Simulation summary

Formula  Space group  Functional  Aggregate shear modulus [GPa]  Polycrystalline Young's modulus E [GPa]  Polycrystalline Poisson's ratio ν  Elastic stiffness coefficient c11 [GPa]  Elastic stiffness coefficient c12 [GPa]  Elastic stiffness coefficient c13 [GPa]  measured
scheelite-type MoBaO4  -  GGA-PBEsol  25.1  66.4  0.325  97.1  56.9  45.3  -
WAl6Ca4O16  I-43m  r²SCAN  36.7  96.8  0.318  114  75.9  75.9  -
AlB2-type TaB2  -  vdW-DF3-opt2  198  491  0.237  604  143  217  shear modulus = 228 GPa (powder), Young's modulus = 551 GPa
Bi4Ge3O12  I-43d  rVV10  41.0  99.6  0.214  118  28.1  28.1  C11 = 115.8 GPa (single crystal, 298 K), C12 = 27 GPa (single crystal, 298 K)
NbRh3  Pm-3m  GGA-PBE  149  374  0.254  401  179  179  -
cyanospinel K2HgC4N4  -  r2SCAN0  3.06  8.67  0.417  23.0  14.6  14.6  -
alpha-Bi2Se3  -  PBE+D3  23.4  58.1  0.241  85.7  23.3  23.5  Bi2Se3 (R-3m): Young's modulus = 70 GPa (360 nm film on c-plane sapphire, nanoindentation)
B2 MgY  -  r2SCAN+D3  25.9  65.2  0.261  60.2  38.0  38.0  shear modulus = 26.8 GPa (Voigt average from measured stiffnesses), C11 = 53.3 GPa, C12 = 36.4 GPa
matlockite-type BaClF  -  r2SCAN+D3  21.6  56.5  0.307  79.5  27.6  38.8  C11 = 71.9 GPa (sound velocities), C12 = 28.2 GPa (sound velocities), C13 = 31.9 GPa (sound velocities)
GaAs  -  r2SCAN+rVV10  47.9  118  0.237  119  52.9  52.9  shear modulus = 46.6 GPa, Young's modulus = 119 GPa (single crystal), Poisson's ratio = 0.29 (sphalerite), C11 = 118.1 GPa, C12 = 53.8 GPa (cubic, single crystal)
hcp Cd  P63/mmc  B3LYP  13.7  35.9  0.313  71.7  39.8  18.5  shear modulus = 24 GPa (hexagonal), Young's modulus = 55 GPa (298 K), Poisson's ratio = 0.3 (polycrystal, 295 K), C11 = 116 GPa (hexagonal, single crystal, 298 K), C12 = 39.8 GPa (hcp, single crystal), C13 = 40.3 GPa (hcp (Mg type), single crystal)
θ-Al2Cu  I4/mcm  MS2  48.5  127  0.310  197  71.6  63.8  shear modulus = 41.4 GPa (4.2 K, ultrasonic pulse-echo), Young's modulus = 110 GPa, Poisson's ratio = 0.34
312 MAX phase Ti3GeC2  -  SCAN  141  339  0.204  384  98.1  100  shear modulus = 142 GPa (300 K, ultrasonic pulse echo), Young's modulus = 347 GPa (polycrystal, 298 K, resonant ultrasound spectroscopy), Poisson's ratio = 0.19 (300 K, ultrasonic pulse echo)
L12 Al3Sc  -  DFT-LDA  79.0  186  0.179  200  45.1  45.1  shear modulus = 68 GPa (L1_2, 298 K), Young's modulus = 166 GPa (295 K), Poisson's ratio = 0.201
chalcopyrite ZnGeAs2  I-42d  RPBE  35.6  87.5  0.229  86.9  36.6  37.5  -
cubic BAs  F-43m  SCAN  138  313  0.136  292  68.8  68.8  shear modulus = 128 GPa (zinc blende, single crystal, from measured elastic constants), Young's modulus = 388 GPa (cubic, single crystal), Poisson's ratio = 0.22 (cubic), C11 = 285 GPa (cubic, single crystal, 298 K), C12 = 76 GPa (single crystal, 295 K, picosecond interferometry)
hübnerite (WMnO4)  -  revTPSS  56.9  149  0.311  190  89.2  102  -
ErPdSb  F-43m  LAK  46.3  118  0.279  140  64.1  64.1  Young's modulus = 123 GPa (half-Heusler, polycrystal, spark plasma sintered, PEM)
Ca3Fe2Si3O12  Ia-3d  GGA-PBE  74.5  189  0.266  241  81.7  81.7  shear modulus = 90 GPa (andradite, garnet, single crystal, 298 K, 96 mol% andradite), C11 = 289 GPa (andradite, garnet, single crystal, 298 K, 96 mol% andradite), C12 = 92 GPa (andradite, garnet, single crystal, 298 K, 96 mol% andradite)
fluorite CdF2  Fm-3m  BLYP  25.0  68.5  0.372  158  54.5  54.5  shear modulus = 32.62 GPa (fluorite, 295 K, Hill average of single-crystal constants, ultrasonic pulse), Poisson's ratio = 0.358 (fluorite, 295 K, Hill average of single-crystal constants, ultrasonic pulse), C11 = 182.7 GPa (fluorite, single crystal, 300 K, ultrasonic), C12 = 66.74 GPa
cubic Y2O3  -  HSE06+D3  68.5  179  0.310  232  119  119  shear modulus = 67 GPa, Young's modulus = 181.1 GPa (polycrystal, 293 K), Poisson's ratio = 0.3 (cubic, 293 to 1273 K), C11 = 233 GPa (cubic, single crystal, 298 K), C12 = 112.4 GPa (single crystal, 295 K, Brillouin spectroscopy)
alpha-quartz-type GaAsO4  P3121  r2SCAN+D4  22.8  57.5  0.258  56.7  24.4  25.5  C11 = 59.32 GPa (single crystal, Brillouin spectroscopy), C12 = 21.1 GPa (single crystal, Brillouin spectroscopy)
gahnite (Al2ZnO4)  -  r2SCAN+D4  111  283  0.281  310  170  170  shear modulus = 95.1 GPa (gahnite, Voigt-Reuss-Hill average, Brillouin scattering), Young's modulus = 230 GPa (ceramic), C11 = 295 GPa (spinel, single crystal, 298 K, Brillouin scattering), C12 = 163 GPa (spinel, single crystal, 298 K, Brillouin scattering)
rocksalt CaSe  -  revPBE+D3  36.7  89.5  0.219  130  14.6  14.6  -